PtAuSn6 in R-3
functional: PET-OMAD-S (machine-learned potential)
stiffness matrix element C11: 89.92 GPa
stiffness matrix element C12: 69.86 GPa
stiffness matrix element C13: 61.53 GPa
stiffness matrix element C33: 57.73 GPa
stiffness matrix element C44: 4.10 GPa

RuCoPtAl in F-43m
functional: GGA-PBEsol
calculated energy gap: 0.00 eV

La12PdAuIn4 in P-62m, -2.25% biaxial strain in the (0001) plane
functional: r²SCAN
cell volume per atom: 31.8 A^3/atom

FeCoPdNi in P2/m, +1% biaxial strain in the (001) plane, other dimensions held
functional: GGA-PBEsol
density of states within about 0.2 eV of the Fermi energy: 0.947 states/eV per atom
⟨vF⟩: 3.120 10⁵ m/s
spin polarisation near the Fermi level: -68.09 %
max. atomic spin moment ms: 2.825 Bohr magnetons
strain energy: 3.474 meV/atom
average in-plane stress (tensile positive): 4.957 GPa

vacancy-ordered double perovskite cesium platinum iodide, +0.75% biaxial strain in the (111) plane
functional: HSE06@PBE
calculated minimum direct energy gap: 1.333 eV
experiment: unstrained Cs2PtI6 (Fm-3m): band gap = 1.3 eV (powder, experimental gap)

C34H28N4 in C2/m
functional: r2SCAN+D3(BJ)
cell volume per atom: 9.7 A^3/atom
experiment: volume = 10.25 Å³/atom (296 K, diffraction)

C4H20Cl6Ir2O6 in P-1, +1.6% biaxial strain in the (001) plane
functional: r2SCANh
calculated minimum direct energy gap: 3.445 eV

Mn2Ru3Zn in P-3m1
functional: PET-OMat-S (machine-learned potential)
E_form: 0.00 eV atom⁻¹

SbGaF6 in R-3
functional: HSE
remark: doubtful
harmonic mean of the directional hole effective masses: 1.486 m0

ordered Cd0.75Zn0.25S0.5Se0.5 in P3m1
functional: vdW-DF
E_form: -0.76 eV atom⁻¹

carbon dioxide-III, at 4 GPa
functional: rev-vdW-DF2
cell volume per atom: 11.5 A^3/atom
experiment: CO2 (Pa-3) at ambient pressure: volume = 14.82 Å³/atom (150 K, diffraction)

Zr2NbSnS8 in P2/m
functional: TPSS
remark: doubtful: it includes the strain energy of another functional's geometry
E_form: -1.10 eV atom⁻¹